DFT results

Experiment gives As3HgS6Tl (P21/c) a volume of 24.63 Å³/atom (diffraction). r2SCAN+rVV10 predicts that monoclinic As<sub>3</sub>HgS<sub>6</sub>Tl (P2<sub>1</sub>/c) has an average volume per atom of 25 Å³/atom. r²SCAN predicts that rhombohedral In<sub>3</sub>Li<sub>2</sub>O<sub>8</sub>Sb (R-3m) has an average volume per atom of 13 Å³/atom. r2SCAN+U predicts that monoclinic Ni<sub>15</sub>O<sub>32</sub>PdSi<sub>8</sub> (C2/m) has an average volume per atom of 9 Å³/atom. In experiments on CaWO4 (I41/a), the volume is 13.02 Å³/atom (298 K, diffraction). r²SCAN predicts that scheelite calcium wolframate has an average volume per atom of 13 Å³/atom.